Computed values

r2SCAN+SOC predicts that Pd4SnBi (F-43m, no. 216) has a formation energy of -0.04 eV/atom. DFT-r2SCAN predicts that Mn2CoGa (F-43m, no. 216) (remark: doubtful: the run may have ended in a false, metastable or unconverged electronic or spin state) has a net magnetic moment of 2.00 μB/atom. As measured, Mn2CoGa (F-43m) has a saturation moment per atom of 0.525 μB (5 K, magnetometry). DFT-r2SCAN gives Nb2RuMo (C2/m, no. 12) a density of 9.830 g/cm³, a mean distance to the nearest neighbour of 2.719 Å, a lattice constant a of 5.559 Å, a lattice constant b of 8.806 Å, a lattice constant c of 2.821 Å and a β of the conventional cell of 110.5 °. DFT-r2SCAN predicts that Rb2SrCd2S4 (C2/m, no. 12) (-1% biaxial strain in the (001) plane) has a lowest optical phonon at the zone centre (negative if imaginary) of 48.16 cm⁻¹, a mean electronic relative permittivity of 4.085 and a long-wavelength refractive index (mean over directions) of 2.021. DFT-r2SCAN gives MgZnS2 (P3m1, no. 156) (+3% uniaxial strain along [1-100]) (remark: without LO-TO splitting) a highest zone-center phonon frequency of 365 cm-1. DFT-HSE06 gives CdZn3S3Se (R3m, no. 160) (+3% shear strain between [0001] and [11-20]) a theoretical band gap of 2.31 eV. M06-SX gives InAlCl6 (C2, no. 5) (-0.5% biaxial strain in the (001) plane) a theoretical band gap of 5.76 eV. DD-r2SCANH+SOC predicts that BaAl2Se2Te2 (Cccm, no. 66) (+2% uniaxial strain along [100], other dimensions held) has a theoretical band gap of 3.39 eV. SevenNet-l3i5 (machine-learned potential) predicts that TaCoGe (P4/nmm, no. 129) (+1.5% uniaxial strain along [001], other dimensions held) has an energy relative to the unstrained cell of 3.098 meV/atom and a uniaxial stress, positive in tension of 4.556 GPa. r2SCAN+rVV10 predicts that Sr4GeSeI2 (P2/m, no. 10) has a mean electron effective mass of 0.34 m_e. DFT-HSE06 predicts that Ca2InGaN2 (P4mm, no. 99) (remark: without LO-TO splitting) has a highest zone-center phonon frequency of 722 cm-1. SevenNet-l3i5 (machine-learned potential) gives Mn2GeTe4 (I-42m, no. 121) (remark: doubtful: it relaxed to a cell whose proportions differ from the given one's by over 8%) a shear modulus (Hill average) of 8.38 GPa, a Young's modulus (Hill average) of 22.12 GPa, a Poisson's ratio (Hill average) of 0.320, a longitudinal speed of sound in a polycrystal of 2.539 km/s, a transverse speed of sound in a polycrystal of 1.307 km/s and an elastic Debye temperature of 135.2 K. DFT-r2SCAN predicts that In4Ga2As3Sb3 (P3m1) has a lattice constant a of 4.383 Å, a lattice constant c of 21.57 Å, a density of 5.501 g/cm³, a mean distance to the nearest neighbour of 2.642 Å, a shortest distance from As to its first shell of neighbours of 2.470 Å and a longest distance from As to its first shell of neighbours of 2.673 Å. DFT-PBEsol predicts that MgTiRu2 (P4/mmm, no. 123) has a density of states within about 0.2 eV of the Fermi level of 0.946 states/eV per atom, a mean Fermi velocity of 3.821 10⁵ m/s, a shear modulus (Hill average) of 77.48 GPa, a Young's modulus (Hill average) of 200.8 GPa, an elastic constant C11 of 294.3 GPa and an elastic constant C12 of 122.9 GPa. DFT-PBEsol predicts that Li3Al (Fm-3m, no. 225) has a density of 1.199 g/cm³, a mean distance to the nearest neighbour of 2.780 Å, a lattice constant a of 6.421 Å and a mean distance from the Li site to its 8 nearest neighbours of 2.780 Å. DFT-r2SCAN predicts that stannic selenide (C2221, no. 20) (remark: without LO-TO splitting) has a highest zone-center phonon frequency of 253 cm-1.